Computed values

Crystal  Space group  Case  Method  Remark  Result  expt.
BaSrGeS4  P21/m  -0.8% uniaxial strain along [100]  HSE  -  computed min. direct gap 3.753 eV; energy relative to the unstrained structure 0.249 meV atom⁻¹; stress along the uniaxial loading direction (positive for tension) -0.333 GPa  -
hexagonal CrGe$_2$  P6$_2$22, no. 180  on the lattice of CrSi2  TASK  -  computed min. direct gap 0.660 eV  -
trigonal Pt$_2$SnSSe$_5$  P3m1, no. 156  -1.2% biaxial strain in the (0001) plane  r²SCAN+D3(BJ)  -  computed min. direct gap 1.054 eV  -
monoclinic CdK$_2$Cl$_4$  C2/m, no. 12  -  GGA-PBEsol  -  computed min. direct gap 3.833 eV  -
trigonal MoW$_3$Se$_2$Te$_6$  P3m1, no. 156  -  HSE  -  computed min. direct gap 0.654 eV  -
monoclinic CuAuK$_4$AsP  Cm, no. 8  at 1 GPa  HSE  -  computed min. direct gap 1.818 eV; hole effective mass (harmonic mean over directions) 1.618 m_0  -
rhombohedral zirconium dioxide  R-3m, no. 166  -  HLE17  -  computed min. direct gap 4.354 eV  ZrO2 (monoclinic, P21/c): smallest direct gap = 5.3 eV (electron energy loss spectroscopy)
C2N2S3  Pnma  on the lattice of C2N2Se3  evGW@r²SCAN  -  computed min. direct gap 6.037 eV  -
monoclinic Ga$_2$AlIn$_5$PAs$_7$  Pm, no. 6  -4.5% biaxial strain in the (100) plane, other dimensions held  HSE  -  computed min. direct gap 1.165 eV; energy relative to the unstrained structure 56.19 meV atom⁻¹; average in-plane normal stress (+ tensile, − compressive) -8.742 GPa  -
orthorhombic Hg$_2$BeSSe$_2$  Cmc2$_1$, no. 36  -  GGA-PBEsol  -  computed min. direct gap 0.355 eV  -
orthorhombic NaB$_6$C  Amm2, no. 38  +3% biaxial strain in the (001) plane, other dimensions held  GGA-PBEsol  -  computed min. direct gap 1.435 eV  -
monoclinic ZnSiPAs  Cc, no. 9  -  DSH  -  computed min. direct gap 1.777 eV  -
trigonal NiCs$_2$TeO$_6$  P-3m1, no. 164  at 16 GPa  evGW@r²SCAN  -  computed min. direct gap 5.061 eV  -
Sr2Ca2Bi2Se  I4/mmm  at 1 GPa  OFR2  -  computed min. direct gap 0.753 eV  -
tetragonal GePtO$_4$  I4$_1$md, no. 109  -  r²SCAN  -  computed min. direct gap 1.311 eV  -
Ag5PO4F2  Amm2  +3% uniaxial strain along [100]  HSE  -  computed min. direct gap 1.960 eV; energy relative to the unstrained structure 2.726 meV atom⁻¹; stress along the uniaxial loading direction (positive for tension) 1.886 GPa  -
CS2  P42/mnm  -  HSE06+D3  -  computed min. direct gap 4.068 eV; elastic modulus C$_{11}$ 3.05 GPa; elastic modulus C$_{12}$ 3.28 GPa; elastic modulus C$_{13}$ 3.68 GPa; elastic modulus C$_{33}$ 6.35 GPa; elastic modulus C$_{44}$ 1.18 GPa  -
orthorhombic GaLuO$_3$  Imma, no. 74  -  WC  -  computed min. direct gap 3.313 eV  -
trigonal Al$_3$Se$_2$S  P3m1, no. 156  on the lattice of Ga3Se2S  HSE06+D3(BJ)  doubtful: a control may not isolate what it is meant to, or may not be quite as described  computed min. direct gap 2.935 eV  -
triclinic C$_7$H$_6$N$_4$Te$_3$  P-1, no. 2  -  HSE06+D3  -  computed min. direct gap 1.932 eV  -
rhombohedral Nb$_2$Mg$_2$SrO$_8$  R3m, no. 160  -  r²SCAN  -  computed min. direct gap 4.277 eV  -
trigonal Al$_3$InN$_2$P$_2$  P3m1, no. 156  -  r²SCAN  doubtful: the gap is so narrow that the bands may be crossed or inverted  computed min. direct gap 0.020 eV  -
MgAgAs-type PtTiGe  -  +2.4% shear strain between [001] and [110]  r²SCAN  -  computed min. direct gap 1.923 eV  -
CdI2-type nickel dioxide  -  +3% uniaxial strain along [0001], other dimensions held  r²SCAN+D3(BJ)  -  computed min. direct gap 1.613 eV  -